{"compound": "LaNi₂P₂ (lanthanum nickel phosphide)", "space_group": "I4/mmm, #139", "system": "(100) slab, 4.0 Å slab", "method": "DFT (LDA)", "calculated band gap Eg [eV]": 0.00, "measured": "bulk LaNi2P2 (I4/mmm): band gap = 0 eV (a metal, no gap)"}
{"compound": "NiAgCu₄ intermetallic", "space_group": "Cm, #8", "system": "(010) slab, 3.7 Å slab", "method": "DFT (PBE)", "calculated band gap Eg [eV]": 0.00}
{"compound": "W₂SSe₂Te", "space_group": "Cm, #8", "system": "two-dimensional crystal, layer number N = 1", "method": "r²SCAN+D3(BJ)", "calculated band gap Eg [eV]": 1.57}
{"compound": "CdZn₂Te₃ (cadmium zinc telluride)", "space_group": "I4̄m2, #119", "system": "(100) slab, 6.6 Å slab", "method": "HSE06@PBE", "calculated band gap Eg [eV]": 2.17}
{"compound": "TiSi (titanium silicide)", "space_group": "Cmmm, #65", "method": "DFT (PBE)", "calculated band gap Eg [eV]": 0.00, "measured": "TiSi (Pnma): band gap = 0 eV (metallic, no gap)"}
{"compound": "Sn5ZnO6", "space_group": "Pm", "system": "sheet, 2 layers", "method": "HSE06@PBE", "calculated band gap Eg [eV]": 1.80}
{"compound": "SnSi₅C₆", "space_group": "P31m, #157", "system": "(101̄0) slab, 14.3 Å slab", "method": "PBE+D3(BJ)", "calculated band gap Eg [eV]": 1.74}
{"compound": "CoNiSi₄ (cobalt nickel silicide)", "system": "(100) surface slab, t_film ≈ 8 Å, surface ∥ parent {110}_cubic", "method": "DFT (PBE)", "calculated band gap Eg [eV]": 0.00}
{"compound": "SiO₂", "space_group": "Pna2₁, #33", "method": "DFT (PBEsol)", "calculated band gap Eg [eV]": 5.67, "measured": "SiO2 (quartz, P3121): band gap = 9.0 eV (approximate)"}
{"compound": "SnSiO₄", "space_group": "Pmn2₁, #31", "system": "(100) slab, 4.5 Å slab", "method": "DFT (PBEsol)", "remark": "doubtful: the gap is so narrow that the bands may be crossed or inverted", "calculated band gap Eg [eV]": 0.02}
{"compound": "Ge", "system": "(001) slab, film thickness: 4.3 Å, termination: H", "method": "DFT (PBEsol)", "calculated band gap Eg [eV]": 2.13}
{"compound": "Sr₄As₂O", "space_group": "I4/mmm, #139", "method": "HSE06@PBE", "calculated band gap Eg [eV]": 1.92}
{"compound": "Ca4Hf3SnO12", "space_group": "P-1", "method": "DFT (LDA)", "calculated band gap Eg [eV]": 4.40}
{"compound": "TiWO₅ (titanium tungsten oxide)", "space_group": "Pmn2₁, #31", "method": "DFT (r2SCAN)", "calculated band gap Eg [eV]": 1.48}
{"compound": "SrGa2H2", "space_group": "P-3m1", "method": "DFT (PBE)", "calculated band gap Eg [eV]": 0.00}
{"compound": "Li₃InCo₂O₆ (lithium indium cobalt oxide)", "space_group": "C2/m, #12", "method": "DFT (r2SCAN)", "calculated band gap Eg [eV]": 1.90}
{"compound": "SnZrF₆ (tin zirconium fluoride)", "space_group": "P2/c, #13", "method": "PBE0@PBE", "calculated band gap Eg [eV]": 6.01}
{"compound": "Pb₂SSe", "space_group": "P3m1, #156", "method": "PBE+rVV10L", "calculated band gap Eg [eV]": 1.10, "measured": "PbS0.5Se0.5 (alloy, Fm-3m): band gap = 0.33 eV (300 K)"}
{"compound": "LiAlPI", "space_group": "R3m, #160", "method": "r²SCAN+D3(BJ)", "calculated band gap Eg [eV]": 0.00}
{"compound": "naumannite (Ag₂Se)", "system": "(100) slab, 9.0 Å slab", "method": "HSE03", "calculated band gap Eg [eV]": 1.76, "measured": "bulk Ag2Se (P212121): band gap = 0.08 eV (293 K)"}
{"compound": "PbSeO3", "space_group": "P21/m", "method": "HSE06@PBE", "calculated band gap Eg [eV]": 3.93, "measured": "band gap = 3.17 eV"}
{"compound": "marcasite-type RuSb₂", "system": "(100) slab, 6.0 Å slab", "method": "DFT (PBE)", "calculated band gap Eg [eV]": 0.00, "measured": "bulk RuSb2 (marcasite, Pnnm): band gap = 0.29 eV (single crystal, electrical resistivity)"}
{"compound": "rock-salt PbTe", "space_group": "Fm3̄m, #225", "system": "(001) slab, 13.1 Å slab", "method": "hybrid DFT (HSE06)", "calculated band gap Eg [eV]": 1.62, "measured": "bulk PbTe (cubic, Fm-3m): band gap = 0.31 eV (298 K)"}
{"compound": "ZnSiN₂", "space_group": "R3m, #160", "system": "(112̄0) slab, 9.3 Å slab", "method": "HSE06@PBE", "calculated band gap Eg [eV]": 2.48}
{"compound": "CePd₂Ga₂ intermetallic", "space_group": "P4/nmm, #129", "system": "(100) slab, 4.2 Å slab", "method": "DFT (PBEsol)", "calculated band gap Eg [eV]": 0.00}
{"compound": "SrHCl", "space_group": "P4/nmm, #129", "method": "HSE06@PBE", "calculated band gap Eg [eV]": 5.13}
{"compound": "cubic GeTe", "space_group": "Fm3̄m, #225", "system": "(100) slab, 18.0 Å slab", "method": "DFT (PBEsol)", "remark": "doubtful: the cells may differ in a second way, such as a distortion that only some of them made, so their differences needn't come from the stated change", "calculated band gap Eg [eV]": 0.48, "measured": "bulk GeTe (R3m): optical gap = 0.5 eV"}
{"compound": "TiVGe₂Si₂", "space_group": "F222, #22", "system": "(110) slab, 4.2 Å slab", "method": "DFT (PBE)", "calculated band gap Eg [eV]": 0.00}
{"compound": "In₃SbS₄", "space_group": "I4̄3m, #217", "method": "rSCAN", "calculated band gap Eg [eV]": 0.83}
{"compound": "Li₂TaNbO₆ (lithium tantalum niobium oxide)", "space_group": "R3, #146", "method": "hybrid DFT (HSE06)", "calculated band gap Eg [eV]": 4.92}
{"compound": "NiWO₄ (nickel tungsten oxide)", "space_group": "P2/c, #13", "system": "(001) slab, 4.9 Å slab", "method": "HSEsol", "remark": "not the ground state", "calculated band gap Eg [eV]": 3.62, "measured": "NiWO4 (P2/c): optical gap = 3.0 eV (from a Tauc plot that assumes an indirect gap, at room temperature, by optical absorption, on a platelet of compacted powder)"}
{"compound": "In₃Al₂As₄Sb", "space_group": "P1, #1", "method": "r²SCAN+D3(BJ)", "calculated band gap Eg [eV]": 0.81}